Calculated properties

MgCo2O4 (space group Cmcm) | HSE06 | calculated smallest direct gap: 3.15 eV
Ir2Pt3P10 (space group P21/c) | r2SCAN | formation energy: -0.80 eV atom⁻¹
AcGaO3 (actinium gallium oxide) (space group R-3c) | HSE06 | calculated smallest direct gap: 4.98 eV
BeAl4S7 (beryllium aluminum sulfide) (space group C2/m) | r2SCAN | density: 2.68 g/cm^3 | decomposition energy (negative if stable): 97 meV atom⁻¹ | atomization energy per atom: 4.39 eV atom⁻¹
chalcopyrite zinc germanium diarsenide | r2SCAN | cell volume per atom: 22.5 Å³ per atom; vs observed: volume = 22.40 Å³/atom (diffraction)
intermetallic NbMo2Al (space group P42/mmc) | r2SCAN | mean imaginary relative permittivity ε″ due to interband transitions in the 800–2500 nm range: 59.6 | volume-normalized absorption cross-section of a small spherical particle in water, averaged over λ = 700–1350 nm: 3.5 μm² per μm³ | volume-normalized absorption cross-section of a small spherical particle in water, averaged over λ = 400–700 nm: 9.2 μm² per μm³
BeAl2O4 (beryllium aluminium oxide) (space group Pnma) | HSE06 | cell volume per atom: 8.1 Å³ per atom; vs observed: volume = 8.14 Å³/atom (diffraction)
Ba3SrSi4 (barium strontium silicide) (space group Pmm2) | r2SCAN | shear modulus: 23 GPa | elastic modulus: 58 GPa
RaCu2O4 (radium copper oxide) (space group Cmmm) | HSE06 | magnetization M: 0.00 Bohr magnetons per atom
Ag2SiSeS2 (space group Cmc21) | r2SCAN+rVV10 | density: 4.84 g/cm^3 | decomposition energy (negative if stable): 45 meV atom⁻¹ | atomization energy per atom: 3.73 eV atom⁻¹
Mg4Ti2O3N3 (space group P-3m1), wavelength: 555, thickness: 200 | PBEsol, for the best-conducting or the mean polarisation | threshold energy for interband transitions to give ε″ = 1 (most conductive or averaged polarisation): 0.89 eV
Hg3Mo8Se16 (mercury molybdenum selenide) (space group P-3m1) | r2SCAN+rVV10 | formation energy: -0.65 eV atom⁻¹
Sc2AsTe (space group P63/mmc), start: r²SCAN | G0W0@r2SCAN | G0W0 quasiparticle lifetime of electrons 2 eV above the Fermi level: 3.0 fs | single-shot GW inelastic MFP of excited electrons at 2 eV: 0.7 nm | inelastic lifetime τ of 2 eV holes in the G0W0 approximation: 16.5 fs | hole λ_inel (2 eV, G₀W₀): 7.5 nm | single-shot GW inelastic MFP of excited electrons at 5 eV: 0.6 nm
KV4O9 (potassium vanadium oxide) (space group Pc) | r2SCAN+U (remark: the magnetic order is undecided) | largest site-resolved magnetic moment: 0.68 μB | net magnetization: 0.06 T
Ga2BAsS2 (space group P3m1) | r2SCAN+rVV10 | calculated band gap E_g: 1.60 eV
Cs2LiTaO4 (space group Fddd) | r2SCANh | calculated smallest direct gap: 5.64 eV | density: 4.98 g/cm^3 | decomposition energy (negative if stable): 108 meV atom⁻¹
BaSr3Sc2Ga2O10 (space group P1) | a fit to the RPA's screening (on r2SCAN's bands) | screening wavenumber: 1.39 Å⁻¹
Zr3C2Te (space group P63/mmc), spin-orbit: if heavy | Ziman's formula (on r2SCAN's electron-phonon coupling, with PBEsol's spin-orbit correction) | r2SCAN phonon-limited temperature coefficient of resistivity α at room temperature with any correction for spin-orbit coupling: 0.432 % per K
intermetallic TiNiCu2 (space group I4/mmm) | r2SCAN | magnetization M: 0.00 Bohr magnetons per atom
Ba4RuO6 (barium ruthenium oxide) (space group R-3c) | HSE06 | calculated band gap E_g: 1.88 eV
Li2CuSb (space group F-43m) | HSEsol | calculated band gap E_g: 0.95 eV
RbLi2I2Br (space group Pmn21) | r2SCAN+rVV10 | magnetization M: 0.00 Bohr magnetons per atom
PbCO3 (lead(II) carbonate) (space group P3221) | rev-vdW-DF2 | magnetization M: 0.00 Bohr magnetons per atom
BaLaSbSe (space group P4/mmm) | HSE06 | magnetization M: 0.00 Bohr magnetons per atom